Computed values

## ordered Ga<sub>0.75</sub>Al<sub>0.25</sub>N (Cm)
HSE06@PBE results
calculated direct band gap: 3.490 eV
experiment: Ga0.75Al0.25N (alloy, P63mc): band gap = 3.95 eV (film, 106 nm, 300 K, spectroscopic ellipsometry)

## Ge<sub>2</sub>N<sub>2</sub>O (Cmc2<sub>1</sub>), (010) face, 5.8-Å-thick slab
PBE+D3 results
calculated direct band gap: 1.555 eV

## ordered AlP<sub>0.2</sub>As<sub>0.8</sub> (R3m)
HSEsol results
calculated direct band gap: 2.660 eV

## ordered In<sub>0.5</sub>Al<sub>0.5</sub>P (R3m)
r2SCAN+rVV10 results
calculated direct band gap: 1.901 eV
experiment: In0.5Al0.5P (zincblende random alloy, F-43m): smallest direct gap = 2.6 eV (film, low-temperature optical absorption)